[MACE-MPA-0 (machine-learned potential)] FePtF6 (iron platinum fluoride) [P-31c]: single-crystal elastic constant C44 = 29.89 GPa, Voigt-Reuss-Hill Poisson ratio ν_VRH = 0.321, longitudinal wave speed c_L in a polycrystal = 3.560 km/s, transverse acoustic velocity v_T in polycrystalline form = 1.828 km/s, θ_D^el = 257.4 K
[DFT-r2SCAN] Y-Lu-Cu compound YLu2Cu3 [P4/mmm]: DOS near E_F (about ±0.2 eV) = 0.493 states/eV per atom
[DFT-HSE06] CsRuO3 (cesium ruthenium oxide) [P2_1/c] (remark: not the ground state; doubtful): computed E_g = 2.20 eV
[DFT-PBEsol] Ni-Cu-Al compound Ni2CuAl4 [I4/mmm]: bulk modulus B_0 = 115 GPa
[DFT (LDA)] double perovskite Br6Cs2NaY, biaxially strained by +1.6% in the (001) plane: computed minimum direct energy gap = 4.042 eV
[DD-r2SCANH] CdI2-type nickel dioxide, uniaxial [0001] strain of -3%: computed E_g = 2.27 eV
[rev-vdW-DF2] molybdenum hexafluoride [P-31m]: volume = 14.4 Å^3/atom [observed: MoF6 (Pnma): volume = 14.16 Å³/atom (diffraction)]
[DFT (LDA)] Mn-Ni-Ga compound MnNi3Ga2 [P-3m1], up-up-down magnetic order: total magnetic moment per atom = 0.21 μB/atom
[DFT-PBEsol] Hf2Co6C (hafnium cobalt carbide) [Fm-3m], moments aligned ferromagnetically: lattice parameter a = 7.397 angstrom, mass per unit volume = 11.86 g/cc, average nearest-neighbour interatomic distance = 2.048 angstrom
[DFT-PBEsol] Ti2PdAg [Fm-3m]: volume = 16.0 Å^3/atom
[M11-L] Ca-Y-Pt compound Ca3YPt4 [I4/mmm]: computed E_g = 0.00 eV
[DFT-r2SCAN] CGeSi6 [R3m]: formation energy = 0.23 eV per atom